Simulation summary

DFT-LDA gives In₃P₂N (No. 156) (remark: doubtful: it includes the strain energy of another functional's geometry) a formation enthalpy of -0.04 eV atom⁻¹.
DFT-LDA gives Sc₄Pb₃Ge (No. 8) a formation enthalpy of -0.59 eV atom⁻¹.
rVV10 gives AgBrCl (No. 11) a bulk modulus B of 26 GPa.
HSE06 hybrid DFT predicts that C49 TiSi₂ (No. 63) (+1.5% uniaxial deformation along [001]) has a V/N of 14.1 Å^3/atom. When unstrained TiSi2 (Fddd) is measured, the volume is 14.14 Å³/atom (diffraction).
r²SCAN+D3(BJ) gives ZnPSe3 (R-3) an average electron effective mass of 0.20 m_e.
HSE06 hybrid DFT gives PtZnC₄N₄ (No. 132) a calculated minimum direct band gap of 5.583 eV.
r²SCAN+SOC gives ordered Ta₀.₅Nb₀.₅W (No. 6) a V/N of 16.8 Å^3/atom.
HSE06 hybrid DFT gives Na₂LiSb (No. 216) a calculated minimum direct band gap of 1.637 eV, a reciprocal of the direction-averaged inverse hole effective mass of 0.265 m_e, a GH of 14.00 GPa, an E_Hill of 35.75 GPa, a C11 of 37.20 GPa and a C12 of 21.45 GPa.
r2SCAN meta-GGA gives Cd₃SbBr₃ (No. 6) an average electron effective mass of 0.19 m_e.
r²SCAN+SOC predicts that Rh₂PtCu₃ (No. 38) ([100]–[010] shear strain: +6.75%) has an average DOS within approximately ±0.2 eV of the Fermi level of 1.054 states/eV per atom, an E_strained − E_unstrained of 18.48 meV/atom and a shear stress τ of 6.846 GPa.
DFT (PBEsol) predicts that TiNb2Mo3 (P4/mmm) has an average DOS within approximately ±0.2 eV of the Fermi level of 1.058 states/eV per atom, a GH of 51.72 GPa, an E_Hill of 143.6 GPa, a C11 of 332.9 GPa, a C12 of 154.9 GPa and a C13 of 156.0 GPa.
DFT (PBEsol) predicts that A15 Nb₃Sn has an average DOS within approximately ±0.4 eV of the Fermi level of 1.181 states/eV per atom and a largest normal-mode wavenumber at the simulation cell's Brillouin-zone center of 205.6 cm⁻¹.
PET-OMat-S (machine-learned potential) gives ordered Sn₀.₃₇₅Ge₀.₆₂₅ (No. 121) (remark: doubtful: the cell and its end members may not have kept one structure) an alloy formation energy referenced to the I41/amd phases of tin and germanium of 15.60 meV/atom.
DFT (PBEsol) gives LiICl₂ (No. 194) a reciprocal of the direction-averaged inverse hole effective mass of 0.882 m_e.
DFT-LDA predicts that CaIn₃ (No. 221) has a formation enthalpy of -0.41 eV atom⁻¹.
DFT (PBEsol) predicts that Cr3VCN (Imm2) (remark: without LO-TO splitting) has a highest optical phonon frequency at Γ of 773 cm⁻¹.